orthorhombic Au (space group Cmcm); r2SCAN; cell volume per atom: 17.6 Å3/atom [lab value: Au (Fm-3m): volume = 16.88 Å³/atom (293 K, diffraction)]